First-principles data

Experiment gives SmFeO3 (Pnma) a volume of 11.64 Å³/atom (296 K, diffraction).
Q: What does r2SCAN+U give for orthoferrite SmFeO3 [Pnma]?
A: The volume is 11.7 Å³ per atom.

Task: estimate the an optimally tuned hybrid (PBE-based) result for hexagonal ZnSe.
Answer: tuned short-range Fock exchange fraction α 33.3 % and spread of the Wannier function used for tuning 3.02 Å²

Q: What does r2SCAN+rVV10 give for BeZnSn2As4 [I-4]?
A: The volumetric mass density is 5.42 g/cm^3, the energy relative to competing phases is 5 meV per atom and the cohesive energy (E_coh) is 3.34 eV/atom.

Task: estimate the r²SCAN result for Ti4CO [I41md].
Answer: λ_ep⟨(ħω)²⟩ in r²SCAN, including any correction for spin–orbit coupling 428 meV² and α²F-weighted log-average phonon energy from r2SCAN, including any correction for SOC 32.0 meV

Q: What does r²SCAN give for MoHfN [P-62m]?
A: The volumetric mass density is 12.39 g/cm^3, the energy relative to competing phases is 1026 meV per atom, the cohesive energy (E_coh) is 5.88 eV/atom and the total density of states (TDOS) at E_F is 0.27 per eV per atom.

Q: What does HSEsol give for InI2 [Pnna]?
A: The optical dielectric constant is 4.80, the lowest zone-centre optical mode frequency is 17 1/cm and the frequency of the highest optical mode at the Γ point (LO–TO splitting included) is 203 1/cm.

Task: estimate the the bands' velocities (r2SCAN, with PBEsol's spin-orbit correction) result for AgCu4Pt3 [Pmmm] (spin-orbit: if heavy).
Answer: unscreened free-carrier plasma energy (r2SCAN meta-GGA, any SOC correction included) 5.18 eV

Q: What does DFT-LDA give for a (111)-oriented FeNdGe2 surface [P21/m] (without spin polarization)?
A: The E_surf is 1.38 J/m2.

Task: estimate the r²SCAN result for TbS2H [P21/m].
Answer: electron-phonon coupling strength calculated with r2SCAN at a hole concentration of 0.05 per atom 0.31, logarithmic average phonon frequency ω_log at 0.05 holes per atom in r2SCAN 13.9 meV, r2SCAN-based critical temperature for superconductivity in anisotropic theory under p-type doping of 0.05 holes per atom 0.1 K and superconducting T_c at 0.05 holes/atom (r2SCAN) 0.0 K

Q: What does HSE give for Pt3CoO6 [Cmmm]?
A: The calculated bandgap is 1.28 eV.

When Pt5MnP (P4/mmm) is measured, the ordered moment is 3.051 μB (for Mn, 9 K, powder neutron diffraction) and the saturation moment per atom is 0.6414 μB (layered tetragonal, single crystal, in a saturating field, 2 K, magnetisation).
Task: estimate the r²SCAN result for Pt5MnP [P4/mmm].
Answer: maximum atomic magnetic moment μ_max 4.20 Bohr magnetons, magnetization 0.52 T, spin polarization ratio at the Fermi energy (absolute value) 19 % and FM stabilisation energy against the most favourable competing order 8 meV per magnetic atom

Task: estimate the r²SCAN result for GaCsS2-mC16.
Answer: highest principal lattice thermal conductivity (LTC) at 300 K from an r2SCAN phonon BTE calculation 3.56 W/m-K